Calculated properties

crystal	symmetry	system	theory	remark	calculated VBM–CBM gap [eV]	measured
VHf3NbC5	Imm2	(010) surface, 4.5 Å film	rev-vdW-DF2	-	0.00	-
cubic Ni7AgAu4In4	P-43m	-	HSE06	-	0.00	-
tetragonal ordered CdS0.5Se0.5(110) slab	I-42d	slab thickness = 4.2 Å	vdW-DF-cx	-	2.26	-
tetragonal BaRuIrGe2(100) slab	I-4m2	slab thickness = 4.3 Å	HISS	-	0.00	-
cubic Li2MgIn	Fm-3m	-	HSE06	-	0.00	-
monoclinic ordered Pt5In2.5Ga0.5	P2/m	-	r²SCAN	-	0.00	-
tetragonal CoPtNi2(100) slab	I4/mmm	slab thickness = 3.6 Å	HSE06	-	0.00	-
tetragonal Au3In4Sn2	I-4m2	-	HSE06	-	0.00	-
tetragonal Fe2CoNi4(110) slab	I4/mmm	slab thickness = 3.5 Å	PBEsol	-	0.00	-
cubic Ni2B(110) slab	Fm-3m	slab thickness = 8.5 Å	HSE06	-	0.00	bulk Ni2B (I4/mcm): band gap 0 eV (metallic, no gap)
Zr4GeC2As	-	(11-20) film, about 8 Å thick, with Ti for the outermost Zr	HSE06	-	0.00	-
hexagonal CrRh3(11-20) slab	P-6m2	slab thickness = 8.0 Å	HSE06	-	0.00	-
hexagonal HfNi6Ge6(10-11) slab	P6/mmm	slab thickness = 7.6 Å	PBEsol	-	0.00	-
hexagonal NaICl2	P63/mmc	-	HSE06	-	2.58	-
orthorhombic ZrNiB4(010) slab	Cmmm	slab thickness = 9.1 Å	PBEsol	-	0.00	-
Ti4In2C	I41/amd	-	BLYP	-	0.00	-
Ruddlesden-Popper Sr2TiO4	I4/mmm	(100) surface, 5.8 Å film	HISS	-	3.89	bulk Sr2TiO4 (I4/mmm): band gap 3.5 eV (powder, UV-Vis against BaSO4)
monoclinic Cd8Zn2SeS7Te2	C2	-	r²SCAN	-	0.85	-
monoclinic Pb5S2SeTe2(010) slab	C2/m	slab thickness = 6.5 Å	HSE06	-	0.57	-
rhombohedral Ba2IrNiZn6(10-10) slab	R-3m	slab thickness = 7.6 Å	PBEsol	-	0.00	-
MgRuNiAl	F-43m	-	HSE06	-	0.00	-
monoclinic Bi2Te2Se(010) slab	P21/m	slab thickness = 6.5 Å	HSE06	doubtful: the cell's symmetry or starting geometry may have kept it from a lower structure	0.93	bulk Bi2Te2Se (kawazulite, rhombohedral tetradymite-type, R-3m): band gap 0.3 eV (single crystal, 295 K, infrared reflectance with Kramers-Kronig analysis)
rhombohedral CoPt2Ni(10-10) slab	R-3m	slab thickness = 7.7 Å	HSE06	-	0.00	-
tetragonal RhCoP(100) slab	P4/nmm	slab thickness = 19.2 Å	HSE06	-	0.00	-
rhombohedral Li2BaMg2Si2(10-10) slab	R-3m	slab thickness = 6.5 Å	HSE06	-	0.00	-
hexagonal Ca2Pd6Ge3	P-62m	-	HSE06	-	0.00	-
monoclinic Zn3CdGe2Pb2As8	C2	-	HSE06	-	0.00	-
tetragonal Sc2ZrPd	P4/mmm	-	HISS	-	0.00	-
monoclinic In6P5As	C2	-	HSE06	-	1.19	-
BaPt4Al4	-	(101)-oriented slab, roughly 8 angstroms thick, using the ordered phase's crystallographic axes, outermost aluminum atoms replaced by zinc	HSE06	-	0.00	-
cubic ScPtAgZn(110) slab	F-43m	slab thickness = 6.8 Å	r2SCAN+rVV10+SOC	-	0.00	-
LaAg3Al	I4mm	(100) surface, 4.3 Å film	PBEsol	-	0.00	-